Calculated properties

* ordered BaIn2.5Al1.5 (P-4m2): DFT (r2SCAN) C44 21.6 GPa
* L12 Mn3Sb: r2SCAN + spin-orbit coupling magnetic anisotropy constant K -0.21 MJ/m³, magnetocrystalline energy -0.028 meV per magnetic atom
* yttrium borohydride monoammoniate (Y(NH3)(BH4)3) (Cmc2_1), hole transport: HSE06 + spin-orbit coupling peak thermoelectric power factor per relaxation time at 600 K 26 ×10¹⁰ W/(m K² s), peak thermoelectric power factor per relaxation time at 900 K 32 ×10¹⁰ W/(m K² s)
* tellurobismuthite (dibismuth tritelluride): HSE06 + spin-orbit coupling intrinsic thermopower at 600 K 9 μV/K, intrinsic thermopower at 900 K 7 μV/K
* CuAuGa2Te4 (I-42m), 197Au Mössbauer spectrum: r2SCAN+rVV10 quadrupolar splitting for Au -0.14 mm/s, zz component of the Au electric-field-gradient tensor in its principal axis system -1.31 ×10²¹ V/m², electric field gradient asymmetry η at the gold nucleus 0.00
* TaCo3 (R-3m): r2SCAN + spin-orbit coupling magnetic anisotropy constant K 0.64 MJ/m³, magnetocrystalline energy 0.063 meV per magnetic atom, anisotropy field 3.5 T, magnetic hardness parameter √(K/(μ₀M_s²)) 1.97, theoretical limit of the magnetic energy product (BH)_max 41 kJ/m³
* IrHf6Se2 (P-62m), 193Ir Mössbauer spectroscopy: DFT (r2SCAN) quadrupolar splitting for Ir 4.11 mm/s, zz component of the Ir electric-field-gradient tensor in its principal axis system 26.7 ×10²¹ V/m², electric field gradient asymmetry η at the iridium nucleus 0.00
* ordered CuGa0.75Al0.25Se2 (P1): DFT (r2SCAN) hole-polaron mass m_pol 0.56 m_0
* MoCo2Ir (Cmcm): r2SCAN + spin-orbit coupling magnetic anisotropy constant K 4.16 MJ/m³, magnetocrystalline energy 0.65 meV per magnetic atom
* ordered Ba0.75Sr0.25O (Cmmm), vanadium substitutional on strontium: r2SCAN with HSE06 band edges (remark: further charges may be stable) triple donor level (3+/2+) above Ev 2.30 eV, triple donor level (3+/2+) below Ec 1.10 eV, transition level (2+/0) above Ev 3.02 eV, transition level (2+/0) below Ec 0.38 eV
* Bi2Ge3Te6 (R3m), holes: HSE06 + spin-orbit coupling Seebeck coefficient α for a doping density of 1e+19/cm³ at 300 K 3 μV/K, Seebeck coefficient α for a doping density of 1e+21/cm³ at 300 K 6 μV/K
* Mo2YCaO8 (I-4), at 300 K: r2SCAN+U phononic part of the thermal conductivity for heat flow along the crystallographic a axis 3.4 W/m·K, lattice thermal conductivity along the b axis 3.4 W/m·K, lattice thermal conductivity κl in the c direction 2.2 W/m·K
* Au8Fe (I4/mmm): r2SCAN + spin-orbit coupling magnetic anisotropy constant K 0.24 MJ/m³, magnetocrystalline energy 0.23 meV per magnetic atom
* Bi(0001)/trigonal boria-type B2O3(01−11) stack: r2SCAN+rVV10 interfacial distance 2.94 Å
* Ti3PdAu (I4mm): DFT (r2SCAN) zz component of the Au electric-field-gradient tensor in its principal axis system -24.1 ×10²¹ V/m², electric field gradient asymmetry η at the gold nucleus 0.00
* BaNaBO3 (C2/m), at 300 K: DFT (r2SCAN) lattice contribution to the thermal conductivity 2.0 W/m·K, lattice thermal conductivity including grain-boundary scattering (100 nm grains) 1.7 W/m·K, thermal diffusivity of the lattice 0.88 mm²/s, heat-capacity-weighted anharmonic linewidth-to-frequency ratio in percent 3.7
* high-temperature barium metasilicate, iron substitutional on silicon, in the growth that favours it most: r2SCAN with HSE06 band edges energy of formation for net charge +2 with the electron chemical potential at the VBM -1.02 eV, energy of formation for net charge +1 with the electron chemical potential at the VBM -0.41 eV, energy of formation for net charge 0 with the electron chemical potential at the VBM 1.11 eV
* IrNi2Cr (Pmm2): DFT (r2SCAN) zz component of the Ir electric-field-gradient tensor in its principal axis system 8.77 ×10²¹ V/m², electric field gradient asymmetry η at the iridium nucleus 0.89
* UPd3K2S6 (Fmmm): DFT (r2SCAN) E_form (SOC) -1.128 eV per atom
* Cd4OS3 (Pmn2_1), vanadium substitutional on cadmium, site 2a at 0 0.82 0.45: r2SCAN with HSE06 band edges (remark: further charges may be stable) triple donor level (3+/2+) above Ev 0.36 eV, double donor level (2+/+) above Ev 0.81 eV
* HgCu2SiTe2Se2 (C2): GW (G0W0 from HSE06) computed electronic band gap 1.0 eV
* CZGeSe (Cu2ZnGeSe4) (I-4), on the r2SCAN structure: G0W0 from r2SCAN, plus r2SCAN's shift by spin-orbit coupling computed electronic band gap 0.9 eV [experiment: band gap = 1.38 eV (powder, diffuse reflectance)]
* PdCo2V2 (P4/mbm): DFT (r2SCAN) Curie-Weiss temperature θCW 144 K, bandwidth of spin-wave excitations 197 meV, maximum magnon propagation speed 26 km/s
* Ti6Mn5Pt (Immm): DFT (r2SCAN) E_hull 11 meV per atom